Simulation summary

trigonal Cd2OTe (P3m1, trigonal) was studied in MACE-MPA-0 (machine-learned potential), where its volume equals 25.3 Å³ per atom.

Within DFT-PBE, K2TaNbO6 (P4/mmm) (+2% biaxial strain in the (001) plane) is found to have a volume of 13.4 Å³ per atom.

Within DFT (LDA), Sn (Imma) (-3% biaxial strain in the (001) plane) is found to have a volume of 25.4 Å³ per atom. In the lab, unstrained Sn (I41/amd) shows a volume of 27.05 Å³/atom (diffraction).

KTaS3 (R3c) was studied in PET-OMAD-S+D3(BJ) (machine-learned potential) (remark: doubtful), where its volume equals 21.4 Å³ per atom.

Within BLYP, monoclinic In5AlSb6 (indium aluminum antimonide) (Cm, monoclinic) is found to have a volume of 38.1 Å³ per atom.

hexagonal Cs2Zn3N2S (P6/mmm, hexagonal) was studied in DFT-PBE, where its volume equals 30.8 Å³ per atom.

Ga3Al3Sb3Bi2As (Cm) (at 1.5 GPa) was studied in DFT (LDA), where its volume equals 27.1 Å³ per atom.

Within PET-MAD-S 1.6 (machine-learned potential), NaCl-type indium arsenide (uniaxial strain ε = +0.8% along [110]) is found to have a volume of 23.0 Å³ per atom. In experiments on unstrained InAs (F-43m), the volume is 27.79 Å³/atom (diffraction).

tetragonal tin selenide (P4/nmm, tetragonal) was studied in r2SCAN+rVV10, where its volume equals 27.9 Å³ per atom. Experiment gives SnSe (Fm-3m) a volume of 27.27 Å³/atom (diffraction).

Within MACE-MPA-0 (machine-learned potential), monoclinic GdGaAl2O6 (gadolinium gallium aluminum oxide) (Cm, monoclinic) is found to have a volume of 11.9 Å³ per atom.

Within DFT-PBEsol, tetragonal ScHF2 (P4/mmm, tetragonal) is found to have a volume of 15.6 Å³ per atom.

trigonal Ge3Si (P-3m1, trigonal) was studied in Tersoff (force field), where its volume equals 21.9 Å³ per atom.